When neutral N$_{\mathrm{i}}$ in YRuAl$_{11}$ (space group No. 2) (26 atoms/cell) is calculated with v2-sregTM, the density of states within about 0.4 eV of the Fermi level is 0.373 states/eV per atom. When Cs$_{2}$LiCrBr$_{6}$ (space group No. 164) is calculated with BLYP (remark: doubtful: it includes the strain energy of another functional's geometry), the energy of formation is -1.6 eV/atom. We ran PET-OMat-S (machine-learned potential) on neutral v$_{\mathrm{Si}}$ (site 3 of 4) in SnGeSi$_{4}$ (space group No. 164) (36-atom supercell, elemental reference states) and found that its defect formation energy is 2.9 eV. We ran r²SCAN+rVV10 on Cd$_{\mathrm{In}}$ (site 3 of 4) in Y$_{3}$ScIn$_{4}$N$_{8}$ (space group No. 8) (on 1 of 8 sublattice sites) and found that its substitution energy is 1.6 eV. We ran GGA-PBEsol on Sc$_{\mathrm{Hf}}$ in CaY$_{2}$HfP$_{4}$ (space group No. 10) (on 1 of 4 sublattice sites) and found that its density of states within about 0.4 eV of the Fermi level is 0.222 states/eV per atom. We ran LDA on neutral Ge$_{\mathrm{Si}}$ (site 4 of 6) in SnGeSi$_{6}$ (space group No. 156) (32 atoms/cell) and found that its calculated gap between filled and empty levels is 0.000 eV. When the (010) surface of CoCu2Al4 (space group Cm) (4.1 Å film) is calculated with GGA-PBEsol, the density of states within about 0.2 eV of the Fermi level is 0.538 states/eV per atom and the largest spin moment on one atom is 1.388 μB. When Al$_{5}$AsSb$_{4}$ (space group No. 82) is calculated with HSE06, the calculated widest gap near the Fermi level is 1.850 eV and the calculated gap between filled and empty levels is 1.850 eV. We ran HSEsol on neutral Ni$_{\mathrm{Ga}}$ (4-fold site) in La$_{2}$Ni$_{4}$InGa$_{3}$ (space group No. 115) (30 atoms/cell) and found that its density of states within about 0.4 eV of the Fermi level is 0.566 states/eV per atom. We ran PET-OMat-S (machine-learned potential) on neutral v$_{\mathrm{Ni}}$ (next to 8 Fe and 4 Mn) in Mn$_{5}$Fe$_{7}$Pd$_{2}$Ni$_{2}$ (space group No. 6) (32-atom supercell, elemental reference states) and found that its defect formation energy is 2.1 eV. We ran GGA-PBEsol on a (10$\bar{1}$0)-oriented WCoGe surface (space group No. 189) (20.7 Å thin film) and found that its density of states within about 0.2 eV of the Fermi level is 1.086 states/eV per atom, its spin polarisation near the Fermi level is -18.63 % and its largest spin moment on one atom is 0.935 μB. When Cu$_{5}$Si$_{2}$S$_{7}$ (space group No. 1) is calculated with HISS, the density of states within about 0.4 eV of the Fermi level is 0.313 states/eV per atom. We ran GGA-PBEsol on a (110)-oriented LaYCu$_{2}$ surface (space group No. 225) (7.5 Å thin film) (remark: doubtful) and found that its density of states within about 0.2 eV of the Fermi level is 1.028 states/eV per atom. We ran rev-vdW-DF2 on neutral v$_{\mathrm{Al}}$ (next to 4 Al, 4 Ir and 4 Pt) in IrPt$_{2}$Al$_{3}$ (space group No. 139) (24 atoms/cell) (remark: doubtful) and found that its density of states within about 0.4 eV of the Fermi level is 0.229 states/eV per atom. We ran HSE06 on neutral v$_{\mathrm{Se}}$ (site 3 of 3) in La$_{8}$Ge$_{3}$Se$_{5}$ (space group No. 166) (32-atom supercell, elemental reference states) (remark: doubtful: it includes the strain energy of another functional's geometry) and found that its defect formation energy is 4.9 eV. When a (010)-oriented MoRuNi surface (space group No. 11) (4.2 Å thin film) is calculated with GGA-PBEsol, the work function is 4.8 eV. When Sc3ZnO (space group Pm-3m) is calculated with HSE06, the bulk modulus is 107 GPa. We ran HISS on Ta$_{\mathrm{Bi}}$ in R-phase BiFeO$_{3}$ (on 1 of 8 sublattice sites) (remark: doubtful: the cell isn't fully relaxed) and found that its calculated widest gap near the Fermi level is 2.025 eV, its calculated gap between filled and empty levels is 0.090 eV, its net spin moment of the cell is 2 μB and its largest spin moment on one atom is 4.129 μB. When neutral Y$_{\mathrm{Sc}}$ (next to 12 Sc) in YSc$_{4}$ (space group No. 139) (25 atoms/cell) is calculated with r²SCAN, the mean outward shift of the defect site's first shell of neighbours is 0.042 Å and the largest shift of a host atom is 0.048 Å. When Ga$_{\mathrm{In}}$ in YInO$_{3}$ (space group No. 62) (on 1 of 8 sublattice sites) is calculated with HSE06, the calculated widest gap near the Fermi level is 4.383 eV and the calculated gap between filled and empty levels is 4.383 eV. When undoped YInO3 (P63cm) is measured, the band gap is 3.8 eV (powder, diffuse reflectance edge). When the (001) surface of CoCrP2 (space group P21/m) (17.3 Å film) is calculated with PET-OMat-S (machine-learned potential), the surface energy is 1.7 J/m2. We ran r²SCAN+D3(BJ) on Re substituting for Se (site 1 of 3) in HfSe3 (space group P21/m) (1 in 24) and found that its lattice constant a is 5.303 Å, its lattice constant b is 3.692 Å, its lattice constant c is 9.281 Å, its mean distance from the doped site to its nearest neighbour is 2.494 Å and its change in volume per atom is -3.714 %. We ran HSE06 on PtGe$_{2}$ (space group No. 58) and found that its density of states within about 0.4 eV of the Fermi level is 0.295 states/eV per atom. When Ti$_{2}$Sn$_{3}$S$_{4}$Se$_{6}$ (space group No. 1) is calculated with rVV10, the lattice constant a is 3.737 Å, the lattice constant b is 8.941 Å and the lattice constant c is 11.47 Å.